Computed values

| Compound | Symmetry | Case | measured | Functional | Remark | Result |
|---|---|---|---|---|---|---|
| Zr2N2Te | P63/mmc | +1% biaxial strain in the (0001) plane | - | MS-PBEl | - | volume per atom 17.0 Å³ per atom |
| Mo2W3Ta | Cmm2 | - | - | DFT-LDA | - | electronic density of states near the Fermi level (within about 0.2 eV) 0.453 states/eV per atom |
| Nb7Au | P4/mmm | - | - | mBEEF | - | volume per atom 17.4 Å³ per atom |
| Al3GaZr2 | R-3m | - | - | PET-MAD-S 1.6 (machine-learned potential) | without LO-TO splitting | highest Γ-point phonon frequency 465 cm^-1 |
| RbCs2PF6 | Fm-3m | - | - | SOGGA | - | enthalpy of formation -2.44 eV/atom |
| HfMoSi | P-62m | on the lattice of TaMoSi | - | r2SCAN meta-GGA | - | average nearest-neighbor distance ⟨dNN⟩ 2.561 Å; Hf-site bond length averaged over the 11 nearest neighbours 2.817 Å |
| Heusler MgInPd2 | - | - | - | SCAN | - | enthalpy of formation -0.72 eV/atom |
| TiW2Ta2 | I4mm | - | - | EAM (force field) | - | G_VRH 89.40 GPa; Young's modulus (Voigt–Reuss–Hill average) 234.5 GPa; C11 298.8 GPa; C12 165.7 GPa; C13 164.6 GPa; C33 278.5 GPa |
| orthorhombic GeS | Pnma | -1.6% uniaxial strain along [001] | unstrained GeS (Pnma): smallest direct gap = 1.6 eV (single crystal, room-temperature absorption) | TM | - | calculated smallest valence-to-conduction band gap at the same k-point 1.149 eV |
| SiGe | P-6m2 | +1.2% [0001]/[11-20] shear strain | - | r2SCAN meta-GGA | - | lowest Γ-point phonon frequency excluding acoustic modes (imaginary reported as negative) 66.86 cm^-1 |
| K2SiP2 | Ibam | - | - | r2SCAN+D3(BJ) | - | static dielectric constant 8.7 |
| akimotoite (MgSiO3) | R-3 | - | MgSiO3 (enstatite, Pbca): band gap = 8.8 eV (300 K, normal-incidence specular reflectance) | optB86b-vdW | - | calculated band gap 6.37 eV |
| ZnHgCd2Se4 | Cm | - | - | r2SCAN meta-GGA | - | enthalpy of formation -0.64 eV/atom |
| AgCu2AsTe4 | I-42m | - | - | HSE06 hybrid DFT | - | lowest Γ-point phonon frequency excluding acoustic modes (imaginary reported as negative) 31.67 cm^-1 |
| HfTaTiSi6 | P2 | - | - | r2SCAN meta-GGA | - | enthalpy of formation -0.48 eV/atom |
| TaRbSI4 | C2 | - | - | DFT (PBEsol) | - | volume per atom 36.4 Å³ per atom |